Simulation summary

1. Sn$_{3}$S$_{2}$Se$_{4}$ in #156: HSE theoretical VBM–CBM gap 1.28 eV
2. MgCo$_{2}$O$_{3}$ in #156: GGA-PBE (remark: doubtful: the gap is so narrow that the bands may be crossed or inverted) theoretical VBM–CBM gap 0.12 eV
3. BeZnS2 in R3m, +2% biaxial strain in the (0001) plane: AM05 theoretical VBM–CBM gap 3.03 eV
4. beta-Cu$_{2}$HgI$_{4}$: GGA-PBEsol theoretical VBM–CBM gap 0.56 eV; vs observed: Cu2HgI4 (I-42m): band gap = 1.96 eV (film, optical measurement)
5. Zr$_{2}$Ti$_{2}$NbN$_{5}$ in #71, pressure: 4 GPa: GGA-PBEsol theoretical VBM–CBM gap 0.00 eV
6. Pb2ZrTiO6 in P4mm: HSE theoretical VBM–CBM gap 3.07 eV
7. β-InSe in P63/mmc, at 2 GPa: GW (G0W0@PBE) theoretical VBM–CBM gap 1.08 eV; vs observed: InSe (P63/mmc): band gap = 1.34 eV (as the energy of the lowest free exciton, at 17 K, by optical absorption, on a single crystal)
8. Hf$_{2}$ZrNbO$_{8}$ in #121: GGA-PBEsol theoretical VBM–CBM gap 0.00 eV
9. MnP-type NiSi, pressure: 4 GPa: GGA-PBEsol theoretical VBM–CBM gap 0.00 eV; vs observed: NiSi (Pnma) at ambient pressure: band gap = 0 eV (a metal, no gap)
10. ordered Sn$_{0.25}$Ge$_{0.75}$S in #6: GW (G0W0@PBE) theoretical VBM–CBM gap 1.27 eV; vs observed: Sn0.25Ge0.75S (Pnma): band gap = 1.4 eV (nanostructure, diffuse reflectance)
11. ordered Mg$_{0.5}$Zn$_{0.5}$O in #156, +0.5% (0001) biaxial strain: GW (G0W0@PBE) theoretical VBM–CBM gap 3.70 eV; vs observed: Mg0.5Zn0.5O (alloy): band gap = 4.5 eV (film)
12. Li$_{4}$MnF$_{7}$ in #216: GGA-PBEsol theoretical VBM–CBM gap 0.00 eV
13. LiLa3In4 in I4mm: MS2 theoretical VBM–CBM gap 0.00 eV
14. 2H-AgGaO$_{2}$: GGA-PBEsol theoretical VBM–CBM gap 0.70 eV; vs observed: AgGaO2 (α, delafossite, R-3m): band gap = 2.38 eV
15. wurtzite AlSb: r²SCAN theoretical VBM–CBM gap 1.38 eV; vs observed: AlSb (sphalerite, F-43m): band gap = 1.58 eV (300 K, indirect)
16. ordered Cd$_{0.25}$Zn$_{0.75}$Se$_{0.25}$Te$_{0.75}$ in #25: HSE theoretical VBM–CBM gap 1.95 eV